First-principles data

With PBEsol, we obtain for Ag2SnH6 in Fm-3m a mean atomic volume of 10.1 Å3/atom.
With PET-OMat-S+D3(BJ) (machine-learned potential), we obtain for CTe<sub>2</sub> in Pa-3 (at 3 GPa) a mean atomic volume of 27.3 Å3/atom.
Calculations on TiIn in P2<sub>1</sub>/m with rMS-RPBEl yield a mean atomic volume of 19.3 Å3/atom.
Calculations on H<sub>2</sub>As<sub>2</sub>ZrO<sub>6</sub> in P-3m1 with r2SCAN+D3(BJ) yield a mean atomic volume of 13.4 Å3/atom.
With PET-OMat-S (machine-learned potential), we obtain for SrNiLiGa in R3m a mean atomic volume of 21.1 Å3/atom.
With PET-MAD-S 1.6 (machine-learned potential), we obtain for BaCaW<sub>2</sub>O<sub>8</sub> in I-4 a mean atomic volume of 14.9 Å3/atom.
Calculations on IrNi<sub>4</sub> in I4/m with r2SCAN yield a mean atomic volume of 11.4 Å3/atom.
With r2SCAN+SOC, we obtain for orthorhombic TiPd martensite a mean atomic volume of 15.4 Å3/atom. As measured, TiPd (Pm-3m) has a volume of 16.08 Å³/atom (diffraction).
Calculations on MgHg3SeSTe2 in Pm with PBEsol yield a mean atomic volume of 30.1 Å3/atom.
Calculations on B3AlP2Sb2 in P3m1 with r2SCAN yield a mean atomic volume of 17.5 Å3/atom.
Calculations on Bi<sub>2</sub>O<sub>2</sub>Se in I4/mmm (at 10 GPa) with mBEEF yield a mean atomic volume of 16.9 Å3/atom. In experiments on Bi2O2Se (I4/mmm) at ambient pressure, the volume is 18.49 Å³/atom (diffraction).
Calculations on Nb<sub>3</sub>In in Pm-3n ((110) in-plane biaxial strain of +1%) with PET-OMAD-S (machine-learned potential) yield a mean atomic volume of 18.3 Å3/atom. In experiments on unstrained Nb3In (Pm-3n), the volume is 18.64 Å³/atom (diffraction).